Simulation summary

With DFT-PBEsol, we obtain for a two-dimensional crystal of SnTaSe<sub>4</sub> a formation energy per atom of -0.54 eV per atom.
With PBE+D3(BJ), we obtain for ordered Sn<sub>0.5</sub>Ge<sub>0.25</sub>Si<sub>0.25</sub> (#25) a formation energy per atom of 0.12 eV per atom.
With DFT-r2SCAN, we obtain for NaAg3H4 (Pmmm) a formation energy per atom of 0.21 eV per atom.
Calculations on Li<sub>4</sub>C<sub>2</sub>N<sub>3</sub>F<sub>3</sub> (#189) with PBE+D3(BJ) yield a formation energy per atom of -0.44 eV per atom.
With PBE+D3(BJ), we obtain for CuSbF<sub>2</sub>Br<sub>2</sub> (#31) a formation energy per atom of -1.17 eV per atom.
Calculations on PtInSn (P4/mmm) with PET-OMat-S (machine-learned potential) yield a formation energy per atom of -0.48 eV per atom.
Calculations on Sb<sub>2</sub>AlFeO<sub>6</sub> (#25) with DFT-PBEsol (remark: not the ground state) yield a formation energy per atom of -1.68 eV per atom.
With DFT-PBE, we obtain for RuW<sub>7</sub> (#115) a formation energy per atom of 0.15 eV per atom.
Calculations on Cs2Zn3N2Te (P6/mmm) with MACE-MPA-0 (machine-learned potential) yield a formation energy per atom of -0.17 eV per atom.
With PET-OMAD-S (machine-learned potential), we obtain for La2CdS4 (I-42d) a formation energy per atom of -1.54 eV per atom.
With PW91, we obtain for CdI2-type FeCl<sub>2</sub> (remark: doubtful: it includes the strain energy of another functional's geometry) a formation energy per atom of -0.87 eV per atom. When FeCl2 (R-3m) is measured, the formation enthalpy is -341.8 kJ/mol, or -1.181 eV/atom (298 K, review of thermochemical data).
Calculations on AlScY<sub>2</sub>N<sub>4</sub> (#10) with DFT-PBE (remark: doubtful: it includes the strain energy of another functional's geometry) yield a formation energy per atom of -1.45 eV per atom.
With MACE-MPA-0 (machine-learned potential), we obtain for AuAl3 (I4/mmm) a formation energy per atom of -0.10 eV per atom.
With DFT-r2SCAN, we obtain for ordered InAs<sub>0.5</sub>Sb<sub>0.5</sub> (#156) a formation energy per atom of -0.29 eV per atom.
With DFT-PBE, we obtain for Mo<sub>2</sub>KS<sub>6</sub> (#227) a formation energy per atom of -0.38 eV per atom.
With DFT-PBE, we obtain for Ga2Te5 (I4/m) a formation energy per atom of -0.24 eV per atom.